Computed values

## tetragonal Zr2Fe (101) (I4/mcm, No. 140), 4.2 Å film
DFT (r2SCAN) results
surface energy per unit area: 1.79 J/m2

## monoclinic Hf6SnSiO16 (C2/m, No. 12)
HSEsol results
calculated energy gap: 4.09 eV

## rhombohedral BiAlO3 (R3m, No. 160)
DFT (PBE) results
mean atomic volume: 11.5 Å3/atom

## C54 titanium disilicide (010), 8.2 Å film
DFT-LDA results
work function: 4.71 eV
lab value: TiSi2 (Fddd): work function = 4.53 eV (photoemission in ultrahigh vacuum)

## monoclinic CoNiAl2 (001) (P21, No. 4), 13.7 Å film
DFT (PBEsol) results
surface energy per unit area: 2.73 J/m2

## trigonal ordered Mg0.25Zn0.75O (P3m1, No. 156), Mg-site Cu, 1 in 4
LAK results
total spin moment per cell: 1 μB
maximum spin magnetic moment on a single atom: 0.716 μB

## BPC2 (P2221), (110) surface, 8.6 Å film
vdW-DF-cx results
remark: doubtful: it includes the strain energy of another functional's geometry
surface energy per unit area: 2.51 J/m2

## Ru4Te5Se3 (R3)
DFT (PBEsol) results
mass density: 8.852 g/cc
mean NN distance: 2.556 Å
lattice parameter a: 8.832 Å
cell parameter along the c axis: 10.66 Å
Te–neighbour distance averaged over the 4 closest atoms: 2.628 Å
Se–neighbour distance averaged over the 4 closest atoms: 2.572 Å